Calculated properties

TiV$_3$O (space group #129) (compare: mixture) was studied in RPBE, where its GGA-RPBE atomic volume equals 12.33 Å³/atom, its ΔE$_f$ (RPBE) equals -0.941 eV/atom and its RPBE max. site moment equals 0.00 μB.
Experiment gives DyCu2In (Fm-3m) a volume of 17.91 Å³/atom (diffraction). Within RPBE, intermetallic DyCu2In (space group Fm-3m) (compare: mixture) (remark: 4f levels left out) is found to have a GGA-RPBE atomic volume of 18.99 Å³/atom and a ΔE$_f$ (RPBE) of -0.316 eV/atom.